Simulation summary

| Crystal | Space group | System | Functional | Remark | Calculated band gap [eV] | measured |
|---|---|---|---|---|---|---|
| Rb4KNaAu2O2 | P4/mmm | -4.5% biaxial strain in the (001) plane | PW91 | doubtful: the gap is so narrow that the bands may be crossed or inverted | 0.11 | - |
| ZrMoN2 (zirconium molybdenum nitride) | P-6m2 | +2% equibiaxial strain in (10-10) | r2SCAN | - | 0.00 | - |
| LiInO2 | I41/amd | +3% biaxial strain in the (001) plane, other dimensions held | PBEsol+D3(BJ) | - | 1.81 | LiInO2 (I41/amd): optical gap 4.0 eV (from a Tauc plot, at an unstated temperature, by diffuse reflectance, on a powder) |
| tetramanganese nitride | P-43m | - | rSCAN | - | 0.00 | - |
| WTi | Imma | - | PBE | - | 0.00 | - |
| Ba2LaAg5S6 | C2/m | +1.2% biaxial strain in the (001) plane | HSE06@PBE | - | 2.42 | - |
| Nb3Co3SnGeSi2 | Pm | - | LDA | - | 0.00 | - |
| Ge2SbScTe5 | P3m1 | - | HSEsol | - | 0.63 | - |
| macedonite (lead titanate) | - | biaxially strained by -1.5% in the (110) plane, cell otherwise fixed | PBEsol | - | 1.58 | - |
| In3PAs2 | P3m1 | - | LAK | - | 0.53 | In3PAs2 (alloy, F-43m): band gap 0.7 eV (0 K, transmission edge and photoluminescence) |
| HfSn3O8 (hafnium tin oxide) | Pmmm | - | MS2 | - | 1.18 | - |
| Mg3ZnO4 (magnesium zinc oxide) | Cmmm | - | PBE0 | - | 5.69 | - |